Calculated properties

According to HSE06, L12 Pt3In in Pm-3m has a volume of 16.1 Å³ per atom. In experiments on it, the volume is 15.86 Å³/atom (diffraction).

According to PBEsol, Mg2In in Pmmn (remark: without LO-TO splitting) has a highest zone-center phonon of 281 cm⁻¹.

According to r2SCAN, AgAu2TeSe3I in Cm (ε_[001] = +1.5%, uniaxial) (remark: without LO-TO splitting) has a highest zone-center phonon of 220 cm⁻¹.

According to PBEsol+SOC, Mg2EuAs2 in P-3m1 has a magnetic moment of 1.39 μB per atom.

According to PBEsol, KCaSb in P4/nmm has a static dielectric constant of 13.7.

At the r2SCAN level, NbWMoC3 in Amm2 shows a lattice constant a of 2.839 Å, a lattice constant b of 2.957 Å, a lattice constant c of 15.38 Å, a density of 10.51 g/cm³ and a mean distance to the nearest neighbour of 2.199 Å.

At the PBEsol level, Ni2AgCuIn2 in P3m1 (under biaxial strain of -1% in the (11-20) plane) shows a volume of 14.7 Å³ per atom.

At the r²SCAN+rVV10 level, L21 MnRh2Al shows a theoretical band gap of 0.00 eV.

At the PET-OMat-S (machine-learned potential) level, VMnAl2 in F-43m (ε_[110] = -2%, uniaxial) shows a volume of 12.9 Å³ per atom.

According to r2SCAN, BaHfBi2 in R-3m (under biaxial strain of +2% in the (0001) plane) has a density of states within about 0.2 eV of the Fermi level of 0.176 states/eV per atom, a mean Fermi velocity of 5.185 10⁵ m/s, an energy relative to the unstrained cell of 5.836 meV/atom and a mean in-plane stress, positive in tension of 1.371 GPa.

At the optB88-vdW level, BiIn3Te6 in R3m (remark: doubtful: it includes the strain energy of another functional's geometry) shows a formation energy of -0.23 eV per atom.

According to PBEsol, ordered In0.75Al0.25P0.5Sb0.5 in Pm has a volume of 28.1 Å³ per atom.